Simulation summary

PBE gives PtPd$_{2}$NiSi$_{4}$ (space group Pm) (+2.4% biaxial strain in the (100) plane) a cell volume per atom of 15 A^3/atom.
PBE predicts that Pt2Mo-type VNi2 (space group Immm) (at 4.5 GPa) has a cell volume per atom of 11 A^3/atom. In the lab, VNi2 (Immm) at ambient pressure shows a volume of 11.57 Å³/atom (diffraction).
vdW-DF2 gives FeNiB$_{2}$ (space group Amm2) (+0.75% shear strain between [001] and [010]) an electronic density of states near the Fermi level (within about 0.2 eV) of 0.374 states/eV per atom, a mean magnitude of the group velocity on the Fermi surface of 3.578 10⁵ m/s, a spin polarization near E$_{F}$ of 12.61 % and a largest on-site spin moment of 1.186 μB.
r²SCAN predicts that rutile MoO$_{2}$ (space group P4$_{2}$/mnm) has a largest on-site spin moment of 1.865 μB.
PBE predicts that Gd$_{2}$EuO$_{3}$ (space group Imm2) has a cell volume per atom of 20 A^3/atom.
PBEsol gives TiWO5 (space group I4mm) an electron effective mass of 0.37 m_0.
PBEsol predicts that ordered InSe$_{0.125}$S$_{0.5}$Te$_{0.375}$ (space group Cmm2) (+1.5% uniaxial strain along [001]) has a cell volume per atom of 27 A^3/atom.
PBE gives Ti$_{3}$Ta$_{3}$Ru$_{4}$Cu$_{2}$ (space group P-3m1) (+2.4% biaxial strain in the (0001) plane) a theoretical E$_{gap}$ of 0.0 eV.
r²SCAN gives gamma-HMnO$_{2}$ (space group P2$_{1}$/c) (+0.75% shear strain between [100] and [010]) an electron effective mass of 1.56 m_0.
LDA gives VSnSe4 (space group P-3m1) an electronic density of states near the Fermi level (within about 0.2 eV) of 0.465 states/eV per atom, a spin polarization near E$_{F}$ of 68.65 % and a largest on-site spin moment of 1.204 μB.
PBEsol gives sillimanite (Al2SiO5) (space group Pnma) (+2% uniaxial strain along [001], other dimensions held) an electron effective mass of 0.41 m_0.
PBE gives Ge8Si7C (space group Cm) (at 2 GPa) an electronic density of states near the Fermi level (within about 0.4 eV) of 0.074 states/eV per atom.
GW (G0W0@LDA) gives ordered Si$_{0.5}$Ge$_{0.5}$ (space group P3m1) (+2% biaxial strain in the (10-10) plane, other dimensions held) (remark: doubtful: the k-points may have missed a band edge, or a crossing of bands) a theoretical E$_{gap}$ of 0.6 eV. Experiment gives Si0.5Ge0.5 (alloy, amorphous) an optical gap of 1.43 eV (film, hydrogenated a-Si,Ge:H, about 50 at.% Ge, magnetron sputtered, Tauc plot).
vdW-DF-cx gives MgZnO2 (space group P4/mmm) (-3% biaxial strain in the (001) plane) a wavenumber of the lowest-lying optical phonon at the Brillouin zone centre (negative if imaginary) of 183.8 1/cm.
LDA gives Hg2SSe (space group P-4m2) a wavenumber of the lowest-lying optical phonon at the Brillouin zone centre (negative if imaginary) of 19.81 1/cm.
PET-OMat-S+D3(BJ) (machine-learned potential) gives Al2AsSb (space group P3m1) (remark: without LO-TO splitting) a top zone-centre optical mode of 374 1/cm.